monoclinic Ba<sub>4</sub>P<sub>2</sub>ClBr (P2/m, #10) / DSH / theoretical bandgap energy 2.51 eV
Pb3SeTe2 (Immm), +2% biaxial strain in the (001) plane, other dimensions held / DFT-LDA / energy difference ΔE with respect to the unstrained lattice 9.428 meV atom⁻¹ / half-trace of the in-plane stress tensor (compression negative) 2.293 GPa
hexagonal InAgZn (P-6m2, #187) / HSE / formation enthalpy 0.06 eV/atom
orthorhombic Ta<sub>2</sub>O<sub>5</sub> (Cmmm, #65) / r²SCAN / maximum distance from O to its first-shell neighbors 2.205 Å
rhombohedral Ba<sub>2</sub>La<sub>4</sub>SO<sub>7</sub> (R3m, #160) / GGA-PBEsol / arithmetic mean of the Voigt and Reuss shear moduli 17.77 GPa / modulus of elasticity (Hill average) 49.69 GPa / maximum phonon frequency at Γ (simulation cell) 457.4 cm^-1 / isotropic Poisson ratio (VRH) 0.398 / speed of sound (longitudinal, polycrystalline) 4.376 km/s / polycrystalline transverse sound velocity 1.799 km/s
rhombohedral In<sub>2</sub>Ga<sub>2</sub>AlP<sub>5</sub> (R3m, #160) / r²SCAN (remark: without LO-TO splitting) / maximum zone-center phonon frequency (no LO-TO splitting) 446 cm^-1
trigonal NiAu<sub>3</sub>In<sub>2</sub> (P-3m1, #164) / r²SCAN / density 13.79 g cm⁻³ / average nearest-neighbor distance ⟨d<sub>NN</sub>⟩ 2.769 Å / lattice parameter a 4.601 Å / length of lattice vector c 5.775 Å / mean bond length between the Au site and its 14 nearest neighbours 3.055 Å
tetragonal VPdSi<sub>2</sub> (P4/mmm, #123) / GGA-PBEsol / average volume per atom 13.1 Å³/atom
TiTaCo2Si2 (Amm2), -3.6% biaxial strain in the (010) plane / r²SCAN+SOC / theoretical bandgap energy 0.00 eV
tetragonal Ca<sub>2</sub>RuN<sub>2</sub> (I4/mmm, #139) / SCAN / formation enthalpy -0.73 eV/atom
rhombohedral KN<sub>3</sub> (R-3m, #166) / r²SCAN / m<sub>e</sub>* 1.04 m_0
rhombohedral Ga<sub>3</sub>AlPAs<sub>3</sub> (R3m, #160), at a pressure of 6 GPa / HSE / theoretical minimum direct band gap 2.170 eV
tetragonal YScIn<sub>2</sub>N<sub>4</sub> (P4/mmm, #123) / HSE / theoretical bandgap energy 0.95 eV
tetragonal CoCu<sub>8</sub> (I4/mmm, #139), at the lattice parameters of CoNi<sub>8</sub> / GGA-PBEsol / lowest zone-centre optic mode frequency (negative when imaginary) 178.4 cm^-1
trigonal Ta<sub>2</sub>TiSi<sub>3</sub>C<sub>6</sub> (P3m1, #156) / GGA-PBEsol / DOS within ~0.4 eV of E<sub>F</sub> 0.310 states/eV per atom
tetragonal ZnCoB (P4/nmm, #129) / HSE / theoretical bandgap energy 0.00 eV
tetragonal Ge<sub>3</sub>Si<sub>11</sub> (I-4m2, #119) / r²SCAN / theoretical bandgap energy 0.68 eV
Cd6STe5 (P-3m1) / r²SCAN / average volume per atom 26.8 Å³/atom
cubic Mg<sub>3</sub>La (Fm-3m, #225) / PET-OMAD-S (machine-learned potential) (remark: without LO-TO splitting) / maximum zone-center phonon frequency (no LO-TO splitting) 212 cm^-1
rhombohedral SrAg<sub>2</sub>Au (R3m, #160) / rMS-RPBEl / formation enthalpy -0.34 eV/atom
Nb3NiMo4 (P4/mmm) / HSE / lowest zone-centre optic mode frequency (negative when imaginary) 61.59 cm^-1
orthorhombic MgScGaO<sub>4</sub> (Imma, #74) / GGA-PBEsol / arithmetic mean of the Voigt and Reuss shear moduli 87.58 GPa / modulus of elasticity (Hill average) 224.8 GPa / isotropic Poisson ratio (VRH) 0.283 / speed of sound (longitudinal, polycrystalline) 8.088 km/s / polycrystalline transverse sound velocity 4.447 km/s
tetragonal Ba<sub>2</sub>AgAu<sub>4</sub>As<sub>3</sub> (P-4m2, #115) / PET-OMAD-S (machine-learned potential) / lowest zone-centre optic mode frequency (negative when imaginary) -34.16 cm^-1
monoclinic Ba<sub>4</sub>Sr<sub>2</sub>Te<sub>3</sub>S<sub>3</sub> (Cm, #8) / r²SCAN / theoretical bandgap energy 2.10 eV
tetragonal LaAu<sub>2</sub>Ga<sub>2</sub> (I4/mmm, #139) / WC / DOS within ~0.2 eV of E<sub>F</sub> 0.550 states/eV per atom
HfPtCu2 (P4/mmm) / HSE12s / theoretical bandgap energy 0.00 eV
monoclinic TiSi<sub>3</sub>O<sub>8</sub> (C2/m, #12) / HLE17 / theoretical bandgap energy 1.90 eV
tetragonal Ca<sub>10</sub>CuAg (I4/mmm, #139) / DFT-LDA / DOS within ~0.4 eV of E<sub>F</sub> 1.045 states/eV per atom
monoclinic InNbO<sub>4</sub> (C2/m, #12), at the lattice parameters of GaNbO<sub>4</sub> / r²SCAN (remark: without LO-TO splitting) / maximum zone-center phonon frequency (no LO-TO splitting) 1025 cm^-1 [experiment: unstrained InNbO4 (P2/c): highest zone-centre phonon 817 cm⁻¹ (powder, Raman spectroscopy)]
triclinic V<sub>2</sub>O<sub>5</sub> (P-1, #2) / rev-vdW-DF2 / average volume per atom 13.1 Å³/atom [experiment: V2O5 (Pmmn): volume 12.91 Å³/atom (diffraction)]
orthorhombic LiH<sub>2</sub>I (Pmmn, #59) / PBEsol0 / theoretical minimum direct band gap 6.225 eV
monoclinic In<sub>2</sub>Te (C2/m, #12), -4.5% isotropic strain within the (001) plane / WC / DOS within ~0.2 eV of E<sub>F</sub> 0.300 states/eV per atom